Simulation summary

Crystal	Symmetry	System	Method	Average volume per atom [Å3/atom]	experiment
YRhTe	F-43m	-	PET-MAD-S 1.6 (machine-learned potential)	23.0	-
Ba2V3O9	P21, no. 4	-0.5% biaxial strain in the (001) plane	r2SCAN+rVV10	14.4	unstrained Ba2V3O9 (P21): volume 14.70 Å³/atom (diffraction)